Computed values

## tetragonal tin selenide SnSe2 [I-42d]
DFT-HSE06 results
calculated band gap: 2.2 eV
observed: SnSe2 (1T layered hexagonal (trigonal), P-3m1): band gap = 1.21 eV (77.6 K, scanning tunneling spectroscopy)

## hexagonal hafnium titanium nitride Hf2TiN [P6_3/mmc]
TM results
calculated band gap: 0.0 eV

## ZnCN2 [I-42d], at 6 GPa
MGGAC results
calculated band gap: 4.3 eV
observed: ZnCN2 (I-42d) at ambient pressure: band gap = 4.32 eV (indirect gap)

## 2H-Ag, +1% biaxial strain in the (11-20) plane
TPSS results
calculated band gap: 0.0 eV
observed: unstrained Ag (Fm-3m): band gap = 0 eV (a metal, no gap)

## rhombohedral cadmium yttrium lead oxide CdY2PbO6 [R3]
DFT-HSE06 results
calculated band gap: 2.9 eV

## orthorhombic Ag-Pt compound Ag3Pt5 [Amm2]
M11-L results
calculated band gap: 0.0 eV

## tetragonal magnesium silver aluminum telluride Mg2AgAlTe4 [I-42m]
DD-PBE0 results
calculated band gap: 2.7 eV

## tetragonal barium copper germanide BaCuGe3 [I4mm]
HSE12 results
calculated band gap: 0.0 eV

## monoclinic Ag-Pd-Ni compound Ag3PdNi [P2/m], at 16 GPa
HSE12 results
calculated band gap: 0.0 eV

## hexagonal V4InC2Sb [P-6m2]
DFT-PBEsol results
calculated band gap: 0.0 eV

## rhombohedral titanium vanadium molybdenum oxide TiVMo2O6 [R3]
DFT-PBEsol results
remark: doubtful: it relaxed to a cell whose proportions differ from the given one's by over 8%
calculated band gap: 0.0 eV

## c-BN, +2.4% biaxial strain in the (110) plane
DD-r2SCANH results
calculated band gap: 6.3 eV
observed: unstrained BN (cubic, F-43m): band gap = 6.4 eV

## orthorhombic Rb2P2SO5 [Imm2], on the lattice of Cs2P2SO5
HISS results
calculated band gap: 6.1 eV

## In5P2As2Sb [I-4m2]
DFT (LDA) results
calculated band gap: 0.0 eV

## hexagonal CaHOBr [P6_3mc], on the lattice of SrHOBr
LAK results
calculated band gap: 4.6 eV

## orthorhombic barium gallium oxide Ba2Ga2O5 [Imma]
HSEsol+SOC results
calculated band gap: 2.8 eV